DFT-PBEsol predicts that TaW<sub>2</sub> (space group Fmmm, No. 69) (+2% axial strain in the [100] direction) has a unit cell dimension a of 3.248 angstrom, a length of lattice vector b of 4.505 angstrom, a lattice parameter c of 13.43 angstrom, a volumetric mass density of 18.54 g/cc, a ⟨d<sub>NN</sub>⟩ of 2.737 angstrom and a minimum first-shell distance around Ta of 2.777 angstrom.

DFT-PBEsol predicts that Ge<sub>6</sub>STe<sub>5</sub> (space group P1, No. 1) ((001) plane strained biaxially by +1%) has a unit cell dimension a of 4.234 angstrom, a length of lattice vector b of 7.205 angstrom, a lattice parameter c of 10.76 angstrom, a volumetric mass density of 6.034 g/cc, a ⟨d<sub>NN</sub>⟩ of 2.708 angstrom and a minimum first-shell distance around Ge of 2.506 angstrom.

DFT-PBE predicts that TaTi (space group Cmmm, No. 65) ((010) plane strained biaxially by +1%) has a unit cell dimension a of 3.318 angstrom, a length of lattice vector b of 4.589 angstrom, a lattice parameter c of 4.682 angstrom, a volumetric mass density of 10.66 g/cc, a ⟨d<sub>NN</sub>⟩ of 2.831 angstrom and a minimum first-shell distance around Ti of 2.831 angstrom.

DFT-PBE gives AlAs<sub>5</sub>Ga<sub>5</sub>P (space group Pm, No. 6) a unit cell dimension a of 6.984 angstrom, a length of lattice vector b of 4.038 angstrom, a lattice parameter c of 9.880 angstrom, a volumetric mass density of 4.655 g/cc, a ⟨d<sub>NN</sub>⟩ of 2.454 angstrom and an angle between the a and c axes of the conventional cell of 90.07 degrees.

DFT-PBEsol predicts that N<sub>6</sub>Nb<sub>5</sub>Ta (space group Pmm2, No. 25) ((100) plane strained biaxially by +1%) has a unit cell dimension a of 2.912 angstrom, a length of lattice vector b of 8.653 angstrom, a lattice parameter c of 5.118 angstrom, a volumetric mass density of 9.391 g/cc, a ⟨d<sub>NN</sub>⟩ of 2.220 angstrom and a minimum first-shell distance around Ta of 2.217 angstrom.

DFT-r2SCAN gives O<sub>6</sub>PbSnSr<sub>2</sub> (space group I4/m, No. 87) (at a pressure of 6 GPa) a unit cell dimension a of 5.685 angstrom, a lattice parameter c of 8.370 angstrom, a volumetric mass density of 7.331 g/cc, a ⟨d<sub>NN</sub>⟩ of 2.150 angstrom and a mean Pb-site bond distance (CN = 6) of 2.130 angstrom.

DFT-PBEsol gives ClNSr<sub>2</sub> (space group R-3m, No. 166) ((0001) plane strained biaxially by -1%) a unit cell dimension a of 3.815 angstrom, a lattice parameter c of 21.09 angstrom, a volumetric mass density of 4.212 g/cc, a ⟨d<sub>NN</sub>⟩ of 2.709 angstrom, a minimum first-shell distance around Cl of 3.090 angstrom and a maximum first-shell Cl–neighbour separation r<sub>max</sub> of 3.090 angstrom. As measured, unstrained ClNSr2 (R-3m) has a = 3.889, c = 20.898 Å (diffraction).

DFT-PBE predicts that N<sub>2</sub>ScY (space group P4/mmm, No. 123) (+1.6% axial strain in the [110] direction) has a unit cell dimension a of 3.369 angstrom, a lattice parameter c of 4.705 angstrom, a volumetric mass density of 5.035 g/cc, a ⟨d<sub>NN</sub>⟩ of 2.352 angstrom, a minimum first-shell distance around Sc of 2.352 angstrom and a maximum first-shell Sc–neighbour separation r<sub>max</sub> of 2.405 angstrom.

DFT-PBEsol predicts that ordered Ba<sub>0.5</sub>Sr<sub>0.5</sub>TiO<sub>3</sub> (space group Amm2, No. 38) ((001) plane strained biaxially by +2%) has a unit cell dimension a of 8.006 angstrom, a length of lattice vector b of 5.693 angstrom, a lattice parameter c of 5.533 angstrom, a volumetric mass density of 5.488 g/cc, a ⟨d<sub>NN</sub>⟩ of 2.069 angstrom and a minimum first-shell distance around Sr of 2.655 angstrom.

DFT-PBEsol gives MoS<sub>6</sub>Te (space group P4/mmm, No. 123) (at a pressure of 5 GPa) a unit cell dimension a of 4.719 angstrom, a lattice parameter c of 9.504 angstrom, a volumetric mass density of 3.264 g/cc, a ⟨d<sub>NN</sub>⟩ of 2.318 angstrom and a mean S-site bond distance (CN = 2) of 2.365 angstrom.

DFT-PBE gives Cu<sub>6</sub>Se<sub>5</sub>Te (space group P3m1, No. 156) ((0001) plane strained biaxially by -2%) a unit cell dimension a of 3.960 angstrom, a lattice parameter c of 18.12 angstrom, a volumetric mass density of 6.098 g/cc, a ⟨d<sub>NN</sub>⟩ of 2.405 angstrom, a minimum first-shell distance around Cu of 2.375 angstrom and a maximum first-shell Cu–neighbour separation r<sub>max</sub> of 2.534 angstrom.

PBE+D3(BJ) gives Li<sub>2</sub>Nb<sub>4</sub>O<sub>11</sub> (space group C2/m, No. 12) a unit cell dimension a of 15.60 angstrom, a length of lattice vector b of 3.742 angstrom, a lattice parameter c of 9.457 angstrom, a volumetric mass density of 4.122 g/cc, a ⟨d<sub>NN</sub>⟩ of 1.842 angstrom and an angle between the a and c axes of the conventional cell of 125.0 degrees.